Calculated properties

Calculations on Ge₂SbGaTe₅ in No. 156 with rev-vdW-DF2 yield a length of lattice vector a of 4.194 Å and a lattice parameter c of 16.71 Å.

Calculations on the (11-20) surface of TiNbC2 in R-3m (6.2 Å film) with rSCAN yield a vacuum work function of 3.96 eV.

Calculations on In₃AlO₆ in No. 146 with PBE+D3(BJ) yield a harmonic mean of the directional hole effective masses of 2.707 m_e.

Calculations on HfTi3Si4 in Pm with r2SCAN yield an average DOS within approximately ±0.4 eV of the Fermi level of 0.361 states/eV per atom.

Calculations on the (010) surface of CdSb in No. 61 (4.1 Å thick) with PBEsol yield an E_surf of 0.35 J m-2.

Calculations on BiGaTe₃ in No. 12 with MACE-MPA-0 (machine-learned potential) yield a θ_D^el of 126.1 K.

Calculations on In substituting for Si in Ge3Si3N8 in R-3m (1 in 6) with PBEsol yield a substitutional energy of 6.09 eV.

With PBEsol, we obtain for the (101) surface of KAlTe2 in I4/mcm (5.3 Å film) an E_surf of 0.14 J m-2.

With PBEsol, we obtain for the (110) surface of AuIn in No. 123 (15.6 Å thick) (remark: doubtful) an average DOS within approximately ±0.2 eV of the Fermi level of 0.306 states/eV per atom.

Calculations on In₂TeSe in No. 156 with rev-vdW-DF2 yield an E_form of -0.38 eV atom⁻¹.

Experiment gives Ge (Fd-3m) a volume of 22.63 Å³/atom (298 K, diffraction). With PET-MAD-S 1.6 (machine-learned potential), we obtain for Ge in No. 194 an average volume per atom of 19.0 Å³/atom.

With PBE, we obtain for the (001) surface of rutile VO₂ (5.6 Å thick) an average DOS within approximately ±0.2 eV of the Fermi level of 0.449 states/eV per atom, a degree of spin polarisation around E_F of 99.68 % and a max. atomic spin moment m_s of 1.260 Bohr magnetons.